Computed values

| formula | space group | system | functional | remark | result | lab value |
|---|---|---|---|---|---|---|
| Co2N | Pnnm | +3.6% shear strain between [001] and [100] | PBEsol | - | theoretical bandgap 0.00 eV | - |
| Mg2AuGa3 | Pmm2, #25 | - | r²SCAN | doubtful | DOS near E_F (about ±0.2 eV) 0.281 states/eV per atom | - |
| Sr2AuN | R-3m, #166 | in the Ca2AuN lattice | HSE06 | - | theoretical direct band gap 0.861 eV | - |
| Co2SbAsS2 | P21, #4 | - | PET-MAD-S 1.6 (machine-learned potential) | - | mean atomic volume 15.5 Å³ per atom | - |
| ZnTaNO2 | I4/mcm, #140 | - | PBEsol | - | mean atomic volume 11.3 Å³ per atom | - |
| Na4TlI5 | Immm, #71 | - | PBEsol | - | polycrystalline shear wave velocity 1.362 km s⁻¹; Debye temperature from elastic wave velocities 138.7 K | - |
| LaCuSi2 | R-3m, #166 | - | PET-OMAD-S (machine-learned potential) | without LO-TO splitting | highest optical phonon frequency at Γ 284 cm^-1 | - |
| FePt3 | I4/mmm | - | r²SCAN | - | DOS near E_F (about ±0.2 eV) 0.815 states/eV per atom; Fermi-surface average of v_F 3.293 10⁵ m/s; spin polarisation in the vicinity of the Fermi level -20.38 %; largest single-site spin moment (m_max) 3.487 μ_B | FePt3 (Pm-3m): ordered moment 3.3 μB (for Fe) |
| MgInAlTe4 | I-4, #82 | -1% uniaxial strain parallel to [100] | PBE0-1/3 | - | theoretical bandgap 3.31 eV | - |
| PtSi2 | Fm-3m, #225 | - | WC | - | DOS near E_F (about ±0.2 eV) 0.301 states/eV per atom; Fermi-surface average of v_F 6.548 10⁵ m/s | - |
| ZrCuPdAl | F-43m, #216 | - | PET-MAD-S 1.6 (machine-learned potential) | - | modulus of rigidity (Hill average) 38.21 GPa; E_Hill 105.2 GPa; elastic modulus C11 181.9 GPa; elastic modulus C12 121.8 GPa; elastic modulus C44 44.91 GPa; Poisson's ratio from the Hill-averaged bulk and shear moduli 0.376 | - |
| Cu2InGaSe4 | I-42m, #121 | - | r²SCAN | - | density 5.632 g/cm3; average distance from each atom to its closest neighbor 2.441 Å; a-axis lattice constant 5.709 Å; lattice parameter c 11.36 Å; mean Se–neighbor distance (4 nearest neighbors) 2.471 Å | - |
| IrCu | P4/nmm, #129 | in the AgCu lattice | HSE06 | - | DOS near E_F (about ±0.2 eV) 0.455 states/eV per atom; Fermi-surface average of v_F 4.007 10⁵ m/s | - |
| Hf2AlN | C2/m, #12 | - | BEEF-vdW | - | DOS near E_F (about ±0.4 eV) 0.367 states/eV per atom | - |
| 1T-manganese dioxide | - | - | RPA@PBEsol | doubtful: it includes the strain energy of another functional's geometry | enthalpy of formation -1.71 eV/atom | MnO2 (P42/mnm): formation enthalpy -520 kJ/mol (298 K, Kubaschewski thermochemical tables) |
| Ge4S6SeTe | R3m, #160 | - | rev-vdW-DF2 | - | DOS near E_F (about ±0.4 eV) 0.308 states/eV per atom | - |
| Ba5Ca3Cd2 | P1 | - | MACE-MPA-0 (machine-learned potential) | - | bulk modulus B 13 GPa | - |
| Ta2Pb2CGe3 | Pmm2, #25 | - | MS2 | doubtful: it includes the strain energy of another functional's geometry | enthalpy of formation 0.65 eV/atom | - |
| AgInI4 | I-4, #82 | under an applied pressure of 3 GPa | r²SCAN | - | ε_s 6.7 | - |
| BaInGeH | P3m1, #156 | - | PBEsol | - | elastic modulus C13 23.60 GPa; elastic modulus C33 50.08 GPa; elastic modulus C44 37.21 GPa; Poisson's ratio from the Hill-averaged bulk and shear moduli 0.200; longitudinal wave speed c_L in a polycrystal 3.851 km s⁻¹; polycrystalline shear wave velocity 2.359 km s⁻¹ | - |
| In3NPSb | P3m1 | - | MS1 | - | DOS near E_F (about ±0.2 eV) 0.175 states/eV per atom | - |
| BaCaCuAl | R3m, #160 | - | PBEsol | without LO-TO splitting | highest optical phonon frequency at Γ 265 cm^-1 | - |
| La2PTe | R-3m | - | SevenNet-l3i5 (machine-learned potential) | without LO-TO splitting | highest optical phonon frequency at Γ 232 cm^-1 | - |
| Al2TeSe4 | I4/m, #87 | -3% uniaxial strain parallel to [110] | r²SCAN | - | mean atomic volume 26.3 Å³ per atom | - |